r2SCAN+D3(BJ) predicts that zincblende CdS (at 4 GPa) has a cell volume per atom of 23.6 Å^3/atom. As measured, CdS (F-43m) at ambient pressure has a volume of 24.81 Å³/atom (diffraction). DFT (PBEsol) gives InAl2As3 (P3m1) a frequency of the lowest Γ-point optical mode (negative values denote imaginary frequencies) of 46.52 cm⁻¹. DFT-LDA predicts that MgBi2TiO6 (R3) (+1.6% biaxial strain in the (0001) plane) has a strain perpendicular to the (0001) plane of -1.147 %. r2SCAN+rVV10 gives BP (P63/mmc) a cell volume per atom of 16.1 Å^3/atom. In experiments on BP (F-43m), the volume is 11.77 Å³/atom (diffraction). DFT (PBEsol) gives CuCr2S2Te2 (Cm) (-0.75% biaxial strain in the (100) plane) a longest Cu–neighbour distance in the first coordination sphere of 2.539 Å and a strain perpendicular to the (100) plane of 0.782 %. PBE+D3(BJ) predicts that SbGaSe2Te (Cm) has a DOS near E_F (about ±0.2 eV) of 0.180 states/eV per atom. DFT (PBEsol) gives AgSbF4 (Cmmm) a unit-cell edge length a of 7.397 Å, a lattice constant b of 7.713 Å, a c of 3.617 Å, a crystallographic density D_x of 4.918 g/cm^3 and a mean nearest-neighbour distance of 2.217 Å. DFT (PBE) predicts that ordered Mg0.5Zn0.5O (P3m1) (-1.5% biaxial strain in the (0001) plane) has a cell volume per atom of 12.2 Å^3/atom. r2SCAN meta-GGA predicts that hcp La (+1.6% biaxial strain in the (0001) plane) has a DOS near E_F (about ±0.2 eV) of 1.953 states/eV per atom, an avg. Fermi velocity v_F of 3.473 10⁵ m/s, a strain energy of 3.299 meV atom⁻¹ and a direction-averaged in-plane stress σ_ip (positive for tension) of 0.815 GPa. PBE+D3(BJ) predicts that 1T-PtSe2 (P-3m1) (-2% uniaxial strain along [1-100]) (remark: without LO-TO splitting) has a highest Γ-point phonon frequency of 219 cm⁻¹. WC predicts that HfSiO4 (I-4m2) has a ΔE_f of -3.03 eV/atom. In the lab, HfSiO4 (I41/amd) shows a formation enthalpy of -2050 kJ/mol (powder, 298 K, drop solution calorimetry). DFT (PBEsol) gives MnZn3 (P63/mmc) a cell volume per atom of 13.2 Å^3/atom. Experimentally, MnZn3 (Pm-3m) has a volume of 14.38 Å³/atom (diffraction). RPBE gives TaRuCo2 (P4/mmm) a DOS near E_F (about ±0.2 eV) of 1.066 states/eV per atom and an avg. Fermi velocity v_F of 3.099 10⁵ m/s. vdW-DF-C09 predicts that Ag2CuSn (P3m1) has a ΔE_f of 0.19 eV/atom. optB88-vdW predicts that CaMgSn2 (P4/mmm) (remark: doubtful) has an avg. Fermi velocity v_F of 7.181 10⁵ m/s. r2SCAN+rVV10 gives ordered Sc0.5Al0.5N (Pna21) a cell volume per atom of 12.0 Å^3/atom. DFT (PBE) predicts that Ga3As2Sb (P3m1) (+4.5% shear strain between [11-20] and [1-100]) has a strain energy of 5.575 meV atom⁻¹ and a shear stress τ of 1.593 GPa. DFT (PBEsol) predicts that SrMgOS (R3m) has a theoretical band-gap energy of 2.24 eV. DFT (PBE) gives Al2MnNi (P4/mmm) (-3% biaxial strain in the (100) plane) a net magnetic moment μ of 0.53 Bohr magnetons per atom. In the lab, unstrained Ni0.5Mn0.5Al (alloy, Pm-3m) shows a saturation moment per atom of 0.385 μB (4 K, vibrating sample magnetometry). PBE+U gives CsGeVO4 (Pnma) a unit-cell edge length a of 9.241 Å, a lattice constant b of 5.916 Å and a c of 10.17 Å. vdW-DF-cx gives a 2D slab of GeSb2S4 (remark: doubtful) a conduction band minimum below the vacuum level of 5.87 eV. DFT (PBEsol) predicts that Mg2Cd2Te3Se (C2) (-1.5% biaxial strain in the (001) plane) has a unit-cell edge length a of 13.99 Å, a lattice constant b of 6.250 Å, a c of 6.452 Å, a crystallographic density D_x of 4.830 g/cm^3, a mean nearest-neighbour distance of 2.666 Å and a minimum first-shell coordination distance d_min of Se of 2.570 Å. DFT (PBE) predicts that cubic Rb2SnBr6 (+0.5% biaxial strain in the (110) plane) has a crystallographic density D_x of 3.814 g/cm^3, a mean nearest-neighbour distance of 2.924 Å, a minimum first-shell coordination distance d_min of Br of 2.651 Å, a longest Br–neighbour distance in the first coordination sphere of 2.653 Å and a strain perpendicular to the (110) plane of -0.346 %. r2SCAN meta-GGA gives Al2AsBi (P-4m2) a frequency of the lowest Γ-point optical mode (negative values denote imaginary frequencies) of 69.56 cm⁻¹. PET-OMat-S (machine-learned potential) predicts that ordered Ga0.75Al0.25P (Pmm2) (-2% uniaxial strain along [001]) has a cell volume per atom of 20.7 Å^3/atom. PBE+D3(BJ) gives HfWS2Se2 (P3m1) (at 0.5 GPa) a unit-cell edge length a of 3.379 Å, a c of 24.63 Å, a crystallographic density D_x of 7.966 g/cm^3, a mean nearest-neighbour distance of 2.519 Å, a minimum first-shell coordination distance d_min of Hf of 2.501 Å and a longest Hf–neighbour distance in the first coordination sphere of 2.645 Å. DFT (PBEsol) predicts that RuMn2Pd (P4/mmm) has a crystallographic density D_x of 9.824 g/cm^3, a mean nearest-neighbour distance of 2.592 Å, a unit-cell edge length a of 3.073 Å, a c of 5.681 Å and a mean distance d_avg of the 14 nearest atoms from the Mn site of 2.767 Å. HSE06@PBE predicts that β-BiI (C2/m) (+2.4% biaxial strain in the (100) plane) has a theoretical minimum vertical band gap of 0.865 eV. When BiI (C2/m) is measured, the band gap is 0.12 eV (at 316 K, by angle-resolved photoemission, on a single crystal). vdW-DF-cx gives Y2Al2BN5 (R3m) (on the lattice of Sc2Al2BN5) a hole effective mass (harmonic mean over directions) of 3.415 m_0. DFT (PBEsol) predicts that tetragonal SrTiO3 (I4/mcm) has a unit-cell edge length a of 5.496 Å, a c of 7.816 Å, a crystallographic density D_x of 5.162 g/cm^3, a mean nearest-neighbour distance of 2.088 Å, a minimum first-shell coordination distance d_min of Sr of 2.632 Å and a longest Sr–neighbour distance in the first coordination sphere of 2.885 Å. As measured, it has a = 5.507, c = 7.796 Å (50 K). As measured, SrTiO3 (tausonite, cubic perovskite, Pm-3m) has a density of 5.12 g/cm³. DFT (PBE) predicts that zinc-blende AlAs (F-43m) (+1.5% biaxial strain in the (001) plane, other dimensions held) (remark: without LO-TO splitting) has a highest Γ-point phonon frequency of 334 cm⁻¹. In experiments on unstrained AlAs (zinc blende, F-43m), the highest zone-centre phonon is 363 cm⁻¹ (Raman). SevenNet-0 (machine-learned potential) gives TiNbGeSi3 (C2) (+0.5% uniaxial strain along [100]) a strain energy of 0.166 meV atom⁻¹ and a uniaxial stress σ (positive in tension) of 0.700 GPa.